Computed values

As measured, BiInS3 (Pnma) has a band gap of 1.3 eV (film, 500 nm, optical absorption).
Task: estimate the hybrid DFT (HSE06) result for BiInS$_3$ (Pnma, orthorhombic).
Answer: theoretical band gap 2.17 eV

Task: estimate the hybrid DFT (HSE06) result for Sr$_3$Rh$_2$O$_6$ (R$\bar{3}$c, rhombohedral).
Answer: theoretical band gap 2.54 eV

When Ba3SiO (orthorhombic inverse perovskite, Pnma) is measured, the band gap is 0.62 eV (ceramic, 300 K, diffuse reflectance).
Q: What does r2SCAN+rVV10 give for Ba3SiO (Imma)?
A: The theoretical band gap is 0.17 eV.

Task: estimate the hybrid DFT (HSE06) result for Na$_2$GaAlSe$_4$ (I$\bar{4}$, tetragonal).
Answer: theoretical band gap 3.23 eV